r2SCAN run on Gd2AsO5 (P4/n, #85) finished: average volume per atom = 12.8 Å³ per atom
r2SCAN run on Cs3InO3 (C2/m, #12) finished: average volume per atom = 25.4 Å³ per atom
r2SCAN run on Ag2CdSiTe3Se (Cm, #8) finished: average volume per atom = 30.0 Å³ per atom
r2SCAN run on ZrMoAl (Amm2, #38) finished: average volume per atom = 17.9 Å³ per atom
r2SCAN run on PrPt2Al3 (C2/m, #12) finished: average volume per atom = 18.6 Å³ per atom
r2SCAN run on SrPd4Au8 (I4/mmm) finished: average volume per atom = 18.4 Å³ per atom
PBEsol run on CsGaSe3 (P21/c) finished: average volume per atom = 31.6 Å³ per atom [observed: volume = 32.34 Å³/atom (diffraction)]
r2SCAN run on Ni4GeB (C2/c, #15) finished: average volume per atom = 10.3 Å³ per atom
r2SCAN run on ZrRh36Sn23 (R3, #146) finished: average volume per atom = 17.8 Å³ per atom
r2SCAN run on CaZn2AlSi (Imm2, #44) finished: average volume per atom = 18.2 Å³ per atom
HSE06 run on LiNiMnO4 (Imma) finished: average volume per atom = 9.4 Å³ per atom
r2SCAN+rVV10 run on Ag2OsBr6 (R-3, #148) finished: average volume per atom = 26.2 Å³ per atom
HSE06 run on Ag2ZnSiSe4 (I-4, #82) finished: average volume per atom = 24.4 Å³ per atom
HSE06+D3 run on GaPSe2S2 (P222, #16) finished: average volume per atom = 25.6 Å³ per atom
revTPSS run on MoZn7 (Fm-3m, #225) finished: average volume per atom = 14.0 Å³ per atom
r2SCAN run on TiCoNi2 (Amm2, #38) finished: average volume per atom = 11.4 Å³ per atom
r2SCAN run on ZrSi2-type HfSi2, nonmagnetic calculation finished: average volume per atom = 16.2 Å³ per atom [observed: HfSi2 (Cmcm): volume = 16.23 Å³/atom (diffraction)]
r2SCAN run on Pt7Sb3 (I4/mmm, #139) finished: average volume per atom = 18.3 Å³ per atom
r2SCAN run on Sr9In3O2 (P-3m1, #164) finished: average volume per atom = 31.6 Å³ per atom
r2SCAN run on Hf2Ta2CN3 (C2/m), no spin finished: average volume per atom = 11.3 Å³ per atom
r2SCAN+U run on Ca8ZnBeFe6Si16O48 (C2, #5) finished: average volume per atom = 11.2 Å³ per atom
r2SCAN+rVV10 run on ordered Cs0.5Na2.5Bi (P3m1, #156) finished: average volume per atom = 36.5 Å³ per atom
r2SCAN run on delafossite LuAgO2 (R-3m) finished: average volume per atom = 15.7 Å³ per atom
r2SCAN run on CsWF7 (Pa-3, #205) finished: average volume per atom = 16.7 Å³ per atom